At the HSE12s level, monoclinic ZnZrHfN (C2/m, no. 12) shows an average volume per atom of 16 A^3/atom.
At the BEEF-vdW level, Zr2TiSSe5 (Cm) (at 0.5 GPa) shows an average volume per atom of 25 A^3/atom.
At the DFT (LDA) level, monoclinic ZrRb2ClI3Br2 (Cm, no. 8) shows an average volume per atom of 34 A^3/atom.
According to vdW-DF2, Nb3IrPd2 (P4/mmm) has an average volume per atom of 18 A^3/atom.
According to PET-OMat-S (machine-learned potential), tetragonal TiBaN2 (P4/nmm, no. 129) has an average volume per atom of 16 A^3/atom.
At the DFT (r2SCAN) level, zircon-type ScVO4 (I41/amd) (at 4 GPa) shows an average volume per atom of 11 A^3/atom. Experimentally, ScVO4 (I41/amd) at ambient pressure has a volume of 11.72 Å³/atom (diffraction).
At the WC level, monoclinic AlYPAs (Cc, no. 9) shows an average volume per atom of 22 A^3/atom.
According to DFT (r2SCAN), tetragonal LuSeF (P4/nmm, no. 129) has an average volume per atom of 17 A^3/atom.
According to PET-OMAD-S (machine-learned potential), tetragonal W2B (I4/mcm, no. 140) has an average volume per atom of 12 A^3/atom. Experiment gives it a volume of 12.26 Å³/atom (diffraction).
According to DFT (PBEsol), monoclinic CuMnSr4O6 (C2/m, no. 12) has an average volume per atom of 14 A^3/atom.
At the DFT (LDA) level, trigonal InNaSe2 (P-3m1, no. 164) ((0001) biaxial strain, ε = -1%) shows an average volume per atom of 23 A^3/atom. Measurements on unstrained InNaSe2 (R-3m) find a volume of 23.79 Å³/atom (diffraction).
According to DFT (PBEsol), cubic PtNa2F6 (Fm-3m, no. 225) has an average volume per atom of 14 A^3/atom.
At the DFT (r2SCAN) level, hexagonal NaS (P-6m2, no. 187) shows an average volume per atom of 22 A^3/atom. In the lab, NaS (R-3m) shows a volume of 26.23 Å³/atom (diffraction).
According to vdW-DF-cx, L12 Ni3Ge has an average volume per atom of 11 A^3/atom.
According to hybrid DFT (HSE06), cubic AlCu4Mg (F-43m, no. 216) has an average volume per atom of 14 A^3/atom.
According to SevenNet-l3i5 (machine-learned potential), trigonal ScHf3P4 (P3m1, no. 156) has an average volume per atom of 18 A^3/atom.
According to DFT (r2SCAN), cubic PdSr2 (Fm-3m, no. 225) has an average volume per atom of 35 A^3/atom.
According to DFT (PBEsol), monoclinic Co2FeVTa2 (C2/m, no. 12) has an average volume per atom of 13 A^3/atom.
According to PBEsol+U, MgCdZnO3 (P3m1) (-1.5% biaxial strain in the (0001) plane) has an average volume per atom of 13 A^3/atom.
According to rMS-RPBEl, cubic SnCu2 (Fd-3m, no. 227) has an average volume per atom of 15 A^3/atom.
At the OFR2 level, monoclinic In3SbTe2 (C2/m, no. 12) shows an average volume per atom of 28 A^3/atom.
According to DFT (r2SCAN), tetragonal Bi2LaO4Br (P4/mmm, no. 123) (uniaxially strained by -0.8% along [100]) has an average volume per atom of 19 A^3/atom.
At the DFT (LDA) level, Cu3Au-type Ir3Ti shows an average volume per atom of 14 A^3/atom. When Ir3Ti (Pm-3m) is measured, the volume is 14.21 Å³/atom (diffraction).
According to hybrid DFT (HSE06), Pb2HgSn3S6 (C2/m) has an average volume per atom of 26 A^3/atom.
According to DFT (r2SCAN), monoclinic Ca3S2BrCl (Cm, no. 8) has an average volume per atom of 27 A^3/atom.
At the PET-OMAD-S (machine-learned potential) level, hexagonal Al3Ag2La (P6/mmm, no. 191) shows an average volume per atom of 19 A^3/atom.
According to DFT (PBEsol), NbAuLi (Cmme) (at 6 GPa) has an average volume per atom of 15 A^3/atom.
According to MACE-MPA-0 (machine-learned potential), trigonal MoRbSO6 (P312, no. 149) has an average volume per atom of 15 A^3/atom.
According to PET-MAD-S 1.6 (machine-learned potential), orthorhombic AlInB2Sb2P2 (Pmm2, no. 25) has an average volume per atom of 20 A^3/atom.
At the TPSS level, cubic Cu3Ti (Pm-3m, no. 221) shows an average volume per atom of 13 A^3/atom.
At the MS2 level, tetragonal AuCs2H5 (I4mm, no. 107) shows an average volume per atom of 23 A^3/atom.
At the DFT (PBEsol) level, BaBi (P-6m2) shows an average volume per atom of 44 A^3/atom.